HISS run on AgAu2Zn in No. 225, at 16 GPa finished: volume = 15.2 Å³ per atom
HSE06 run on AlGa3Mg2O8 in No. 166 finished: volume = 10.1 Å³ per atom
r²SCAN run on AlIn3S4Se2 in No. 8 finished: volume = 29.5 Å³ per atom
r²SCAN run on IO4Sc2Tm in No. 123 finished: volume = 15.9 Å³ per atom
HSE06 run on AlCaGa3O7 in No. 1, +1% uniaxial strain along [010] finished: volume = 13.3 Å³ per atom
SG4 run on Be3Zn2SeTe4 in R3m finished: volume = 23.1 Å³ per atom
HSE12s run on Fe2InTa in No. 225 finished: volume = 13.9 Å³ per atom
HSE06+D3(BJ) run on HfSeTe in No. 12, at 2 GPa finished: volume = 25.0 Å³ per atom
PBEsol+D3(BJ) run on HgK2Se4Sn in No. 121, +3% biaxial strain in the (001) plane finished: volume = 27.1 Å³ per atom; vs expt.: unstrained HgK2Se4Sn (I-42m): volume 28.27 Å³/atom (diffraction)
r²SCAN run on SrPd2GeP in I4mm finished: volume = 18.7 Å³ per atom
HSE06 run on AgScSe2 in No. 122 finished: volume = 28.0 Å³ per atom
PBEsol run on LaAuGa2 in R-3m finished: volume = 21.4 Å³ per atom
PBEsol run on InPt3 in No. 194 finished: volume = 16.0 Å³ per atom; vs expt.: InPt3 (Pm-3m): volume 15.86 Å³/atom (diffraction)
HSE06 run on BaLi2P2 in No. 139 finished: volume = 19.7 Å³ per atom
HSE06 run on W in Pm-3n, -2.4% biaxial strain in the (110) plane finished: volume = 15.6 Å³ per atom; vs expt.: unstrained W (Pm-3n): volume 16.42 Å³/atom (diffraction)
mBEEF run on Al3IrTa2 in No. 194 finished: volume = 14.9 Å³ per atom